crystal & symmetry & system & observed & theory & result \\
\hline
Fe2Pd6Au & Fmmm & spins ferromagnetic & - & PBEsol & ΔH$_f$ -0.1 eV/atom \\
NbIr2 & P6/mmm & - & - & HSE06 & calculated energy gap 0.0 eV \\
Al$_5$Ga$_2$P$_6$As & R3m & - & - & r2SCAN & directionally averaged hole effective mass (harmonic mean) 0.399 mₑ \\
Tl$_2$WF$_6$ & P-3m1 & - & - & CHGNet 0.3.0 (machine-learned potential) & average volume per atom 18 A^3/atom \\
Zr2HfTaC2N2 & C2/m & on the lattice of Ti2HfTaC2N2 & - & r2SCAN & density of electronic states g(E) within roughly 0.4 eV on either side of the Fermi level 0.249 states/eV per atom \\
FeCuO$_3$ & R-3 & - & - & PET-OMat-S (machine-learned potential) & min. optical phonon freq. at Γ (imag. as negative) 170.7 cm^-1 \\
Sr$_3$WS$_6$ & C2/m & - & - & PBEsol & ΔH$_f$ -1.3 eV/atom \\
HgCd$_3$Se$_2$Te$_2$ & R3m & under biaxial strain of -3% in the (10-10) plane & - & HSE06 & calculated direct gap E$_g$,dir 0.580 eV; total energy per atom referenced to zero strain 12.98 meV per atom; average in-plane normal stress (+ tensile, − compressive) -2.091 GPa \\
C10H16N4O4 & P21/c & at 2 GPa & C10H16N4O4 (P21/c) at ambient pressure: volume = 9.65 Å³/atom (diffraction) & PET-OMat-S+D3(BJ) (machine-learned potential) & average volume per atom 8 A^3/atom \\
In2PAs & Pm & - & - & r2SCAN+rVV10 & calculated energy gap 0.5 eV \\
C$_6$H$_{10}$Cl$_4$N$_4$Pt & P-1 & at a pressure of 0.5 GPa & C6H10Cl4N4Pt (P-1) at ambient pressure: volume = 12.77 Å³/atom (293 K, diffraction) & r2SCAN+rVV10 & average volume per atom 12 A^3/atom \\
BaCuCrAs₂ & I4̄m2, tetragonal & spins parallel & - & PBEsol & lattice constant a 4.048 Å; unit-cell edge length c 12.72 Å; density 6.417 g/cm3; average nearest-neighbor distance 2.629 Å \\
ZnCo$_2$CrO$_6$ & R3 & constrained to the ZnMn$_2$CrO$_6$ lattice & - & PBEsol & density of electronic states g(E) within roughly 0.2 eV on either side of the Fermi level 0.520 states/eV per atom; electron spin polarization in an energy window around E$_F$ 96.47 %; maximum local spin moment 1.973 μB \\
RaMgSbH & P3m1 & - & - & r2SCAN & ΔH$_f$ -0.8 eV/atom \\
Ba2Li4Sn2SeS5Te2 & Cm & - & - & PET-OMat-S+D3(BJ) (machine-learned potential) & B$_0$ 33 GPa \\
Zr$_2$S & P6$_3$/mmc & at a pressure of 10 GPa & - & HSE12s & density of electronic states g(E) within roughly 0.2 eV on either side of the Fermi level 0.310 states/eV per atom \\
Be2Hg3SSe4 & R3m & - & - & MACE-MPA-0 (machine-learned potential) & min. optical phonon freq. at Γ (imag. as negative) 14.68 cm^-1 \\
HfCuSi$_2$ & P4/nmm & - & - & BLYP & density of electronic states g(E) within roughly 0.2 eV on either side of the Fermi level 0.412 states/eV per atom \\
Li$_2$MgSiS$_2$Te$_2$ & C2 & - & - & SG4 & min. optical phonon freq. at Γ (imag. as negative) 57.52 cm^-1 \\
Mo$_2$RhCo & P4/mmm & - & - & r2SCAN & B$_0$ 283 GPa \\
Ru$_2$RhNi$_2$Ti$_5$ & R-3m & - & - & SevenNet-l3i5 (machine-learned potential) & average volume per atom 15 A^3/atom \\
LaAg$_2$Si$_2$ & I4/mmm & - & volume = 19.63 Å³/atom (diffraction) & r2SCAN & average volume per atom 20 A^3/atom \\
Fe$_4$Pd$_3$Ni & I4/mmm & under biaxial strain of -1.6% in the (001) plane & - & r2SCAN & magnetization M 1.7 μB per atom \\
2H-NbS$_2$ & - & +1% uniaxial deformation along [11-20] & - & optB88-vdW & average volume per atom 20 A^3/atom \\